- W2Si (Ibam): PET-OMat-S (machine-learned potential) average volume per atom 14.7 Å³/atom
- Li2BrI (R3m): PET-OMat-S (machine-learned potential) Hill-averaged shear modulus G_H 5.14 GPa, Young's modulus (Voigt–Reuss–Hill average) 13.91 GPa, second-order elastic constant C11 24.60 GPa, second-order elastic constant C12 12.02 GPa, second-order elastic constant C13 10.18 GPa, second-order elastic constant C33 27.21 GPa
- TiSiC2 (P3m1): PBEsol (remark: without LO-TO splitting) highest phonon wavenumber at q = 0 (without LO–TO splitting) 820 cm^-1
- Ta2TiCN2 (P-6m2, #187): PBEsol ρ × λ parallel to the c axis 15.15 10⁻¹⁶ Ω m²
- MoTiSr2O6 (P4/mmm, #123): r2SCAN (remark: doubtful: it includes the strain energy of another functional's geometry) formation energy -3.08 eV atom⁻¹
- ordered MoS0.5SeTe0.5 (Cm, #8), +2.4% [001] uniaxial strain: r²SCAN+D3(BJ) distance from tellurium to the furthest atom in its first coordination sphere 2.712 Å, mean ε_trans -0.467 %
- CdCo (P-6m2, #187), keeping the CoZn lattice: PBEsol calculated E_g 0.00 eV
- cubic calcium ruthenium trioxide (Pm-3m, #221): PBEsol near-Fermi-level density of states (DOS, window half-width ≈ 0.2 eV) 0.612 states/eV per atom, electron spin polarization in an energy window around E_F 13.68 %, highest spin moment of any atom 0.954 Bohr magnetons
- ordered InTe0.25Se0.625S0.125, 2D sheet, in-plane uniaxial ε = -3%, ⊥ shortest lattice translation: PBEsol lattice parameter along the a axis 4.096 Å, lattice parameter b 13.58 Å, mean distance to the closest neighbouring atom 2.631 Å, separation of the outermost nuclei along the surface normal 5.758 Å, smallest first-neighbour distance of sulfur 2.508 Å, distance from sulfur to the furthest atom in its first coordination sphere 2.548 Å
- GdK3As2S8 (C2/c, #15): PBE+U average volume per atom 29.4 Å³/atom [measured: volume 27.30 Å³/atom (200 K, diffraction)]
- manganese disulfide (MnS2) (Pnma, #62), +0.8% biaxial strain parallel to (001): PBEsol distance from sulfur to the furthest atom in its first coordination sphere 2.316 Å, strain perpendicular to the (001) plane -0.747 %
- ordered Hf0.25Ti0.75Si (Pm, #6): PET-OMAD-S (machine-learned potential) average volume per atom 15.1 Å³/atom
- Fe4TaHf (P63mc, #186), -1.5% biaxial strain parallel to (0001): PBE near-Fermi-level density of states (DOS, window half-width ≈ 0.4 eV) 1.157 states/eV per atom, electron spin polarization in an energy window around E_F -11.85 %, highest spin moment of any atom 1.519 Bohr magnetons, mean in-plane normal stress in the tension-positive convention -4.492 GPa
- ordered Zr0.5Ti0.5Ge (P-6m2, #187): LDA average volume per atom 17.9 Å³/atom
- Cs2TlFeF6 (Fm-3m): PBE highest spin moment of any atom 4.297 Bohr magnetons
- NaBH4 (Cmcm): HSE06@PBE calculated E_g 7.85 eV
- disilicon dinitride oxide (Si2N2O) (Cmc21, #36), +2% [100] uniaxial strain: PET-OMat-S (machine-learned potential) lowest zone-centre optic mode frequency (negative when imaginary) 177.1 cm^-1
- InGa2P3 (R3), at 3 GPa: HSE06@PBE calculated min. direct gap 1.734 eV
- MnTlCs2F6 (Fm-3m, #225): revPBE near-Fermi-level density of states (DOS, window half-width ≈ 0.2 eV) 0.349 states/eV per atom, electron spin polarization in an energy window around E_F 100 %, highest spin moment of any atom 3.342 Bohr magnetons
- Ge3C (P3m1, #156): PBEsol lowest zone-centre optic mode frequency (negative when imaginary) 49.61 cm^-1
- NbTiO4 (R-3m, #166): revPBE near-Fermi-level density of states (DOS, window half-width ≈ 0.2 eV) 0.615 states/eV per atom, electron spin polarization in an energy window around E_F 97.50 %, highest spin moment of any atom 0.453 Bohr magnetons
- ordered Hf0.5Zr0.5O2 (C2/m, #12): MACE-MPA-0+D3(BJ) (machine-learned potential) average volume per atom 14.4 Å³/atom
- TaSi3C2Ge2 (P3m1): PET-MAD-S 1.6 (machine-learned potential) lowest zone-centre optic mode frequency (negative when imaginary) 63.47 cm^-1
- MoTa5N6 (P-6m2, #187), +2.4% biaxial strain parallel to (0001): SCAN calculated E_g 0.00 eV